Calculated properties

Crystal; Symmetry; Case; Method; Remark; Result; lab value
MnNBr; Cmmm, #65; at 6 GPa; revPBE; -; average volume per atom 15.7 A^3/atom; -
Te-I; -; +1.5% shear strain between [1-100] and [11-20]; PET-MAD-S 1.6+D3(BJ) (machine-learned potential); -; "energy relative to the unstrained structure 0.285 meV/atom; shearing stress (τ) 0.145 GPa"; -
beta-Si3N4; P63/m; started as P63/m; DFT (PBE); -; calculated direct band gap 4.407 eV; Si3N4 (c (cubic), Fd-3m): band gap 4.8 eV
HfZr2Nb2O10; R-3m; +2% biaxial strain in the (0001) plane, other dimensions held; DFT (PBE); -; "mean NN distance 2.201 Å; distance from oxygen to the closest atom in its first coordination shell 2.170 Å; longest O–X distance (X = first-shell neighbor) 2.587 Å"; -
BaSrHf2O6; P4/mmm; -0.5% uniaxial strain along [001]; CHGNet 0.3.0+D3(BJ) (machine-learned potential); -; average volume per atom 14.3 A^3/atom; -
HfGe3Si2N8; Pm; -; DFT (PBE); doubtful; harmonic average of the effective mass of holes over crystal directions 1.477 mₑ; -
AgCuCr2Se4; Cm; +3% biaxial strain in the (001) plane; DFT-LDA; -; "longest Se–X distance (X = first-shell neighbor) 2.660 Å; relative change in the (001) interplanar spacing -3.546 %"; -
β-HgS; -; -; DFT (PBEsol); doubtful; average volume per atom 25.5 A^3/atom; volume 25.05 Å³/atom (diffraction)
AlBP2; P3m1, #156; -; DFT (PBEsol); -; formation energy -0.20 eV atom⁻¹; -
Be3CaO8; R-3, #148; -; SevenNet-l3i5 (machine-learned potential); -; average volume per atom 7.0 A^3/atom; -
MgGeO3; R32, #155; at 2 GPa; SevenNet-0+D3(BJ) (machine-learned potential); -; average volume per atom 9.6 A^3/atom; MgGeO3 (C2/c) at ambient pressure: volume 10.88 Å³/atom (293 K, diffraction)
NbKH3; Pm-3m, #221; -; r2SCAN meta-GGA; -; lowest Γ-point phonon frequency excluding acoustic modes (imaginary reported as negative) 183.0 cm-1; -